Simulation summary

rock-salt indium nitride was studied in PBEsol, where its arithmetic mean of the Voigt and Reuss shear moduli equals 105.8 GPa, its polycrystalline Young's modulus (Hill) equals 265.9 GPa, its elastic tensor component C11 equals 292.0 GPa, its elastic tensor component C12 equals 126.6 GPa, its elastic tensor component C44 equals 124.9 GPa and its VRH Poisson's ratio equals 0.256.
Within r2SCAN, tetragonal GaBP2 (P-4m2) (in the InBP2 lattice) is found to have a calculated lowest direct bandgap of 1.343 eV.
Within HSE06, cubic Cd4Te3Se (P-43m) ((111) in-plane biaxial strain of -1%) is found to have a calculated lowest direct bandgap of 1.047 eV.
monoclinic AlCdS2Cl (P2/m) (in the CdScS2Cl lattice) was studied in PBE, where its calculated E_gap equals 0.9 eV.
Within SevenNet-0 (machine-learned potential), Co3Pt2Ni3 (Pm) (+3% uniaxial strain along [010]) is found to have a strain-induced change in total energy of 6.564 meV atom⁻¹ and a σ_uniaxial (tensile > 0) of 5.215 GPa.
bcc Fe (Im-3m) (+2.25% uniaxial strain along [110], other dimensions held) was studied in LDA, where its electronic DOS g(EF) equals 1.016 states/eV per atom, its Fermi-surface average of vF equals 4.176 10⁵ m/s, its spin polarisation near the Fermi level equals 35.90 %, its max. atomic spin moment ms equals 1.962 μ_B and its σ_uniaxial (tensile > 0) equals 8.849 GPa. In the lab, unstrained Fe (Im-3m) shows an ordered moment of 2.2 μB (for Fe, polarized neutron diffraction).
Within TPSS, cubic NbPbO3 (Pm-3m) is found to have a formation energy of -2.0 eV/atom.
Within RPBE, In2PAs (P-4m2) (remark: without LO-TO splitting) is found to have a highest optical phonon frequency at Γ of 272 1/cm.
tetragonal SrTe2 (I4/mcm) was studied in PBEsol, where its average volume per atom equals 33 Å³ per atom.
hexagonal InScO3 (P6_3/mmc) was studied in PBEsol, where its calculated E_gap equals 2.3 eV.
rhombohedral Al2PAs (R3m) was studied in LDA, where its lowest zone-center optical phonon frequency (negative if imaginary) equals 85.17 1/cm.
Within CHGNet 0.3.0 (machine-learned potential), cubic IrSi (iridium monosilicide) (P2_13) (uniaxial strain ε = -0.5% along [001]) is found to have an average volume per atom of 14 Å³ per atom. In the lab, unstrained IrSi (Pnma) shows a volume of 13.99 Å³/atom (diffraction).
Within PBEsol, hexagonal yttrium oxysulfide (P-3m1) ((11-20) in-plane biaxial strain of +2%) is found to have a CBM effective mass of 0.65 mₑ.
Within LDA, hexagonal SnCu3 (P6_3/mmc) is found to have a D(E) averaged from about 0.2 eV below to about 0.2 eV above EF of 0.249 states/eV per atom.
Within PBE, monoclinic SnAuAg2 (Pm) is found to have a D(E) averaged from about 0.2 eV below to about 0.2 eV above EF of 0.297 states/eV per atom.
Within rev-vdW-DF2, trigonal W4S7Se (P3m1) is found to have a CBM effective mass of 0.58 mₑ.